Compound  Symmetry  System  measured  Method  Remark  Result
rhombohedral Cd2STe  #160  -  -  DFT (PBEsol)  -  enthalpy of formation -0.5 eV/atom
La2Fe2O3S2  I4/mmm  -1.2% uniaxial strain along [110]  unstrained La2Fe2O3S2 (I4/mmm): a = 4.04, c = 17.88 Å (powder, 295 K, combined X-ray and neutron Rietveld refinement)  DFT (r2SCAN)  -  cell length a 4.008 Å; unit-cell parameter c 18.08 Å; crystallographic density D_x 5.737 g/cc; average nearest-neighbour interatomic distance 2.297 Å; shortest O–neighbor distance in the first coordination shell 2.004 Å; longest O bond length in the first coordination shell 2.363 Å
trigonal Pt2Al3  #164  uniaxially strained by +2% along [11-20], zero transverse strain  -  EAM (force field)  doubtful: the cell's symmetry or starting geometry may have kept it from a lower structure  E(ε) − E(0) 1.275 meV atom⁻¹; σ (uniaxial, tension positive) 0.969 GPa
NdPd2Ge2  I4/mmm  -  -  hybrid DFT (HSE06)  -  DOS within ~0.2 eV of E_F 1.109 states/eV per atom; spin polarization around the Fermi energy 54.50 %; highest spin moment of any atom 3.491 Bohr magnetons
CuCo2Sn2  Pmma  -0.8% biaxial strain in the (100) plane  -  DFT (r2SCAN)  -  total magnetic moment per atom 0.2 μB/atom
tetragonal LuAuAg  #107  -  -  MACE-MPA-0 (machine-learned potential)  -  cell volume per atom 20 Å³ per atom
monoclinic SrBiO3  -  +3% biaxial (010) strain at constant perpendicular cell length  -  DFT (PBEsol)  -  strong-absorption edge at α = 10 × 10⁴ cm⁻¹ 1.023 eV; optical reflectivity at a wavelength of 589 nm 18.99 %; n at 589 nm 2.444; absorption index k at 589 nm 0.455; n at 193 nm 1.450; absorption index k at 193 nm 1.314
orthorhombic Cu2HgSnS4  #40  -  -  SCAN+rVV10  doubtful: it includes the strain energy of another functional's geometry  relative energy vs. I-42m ordering 70.25 meV atom⁻¹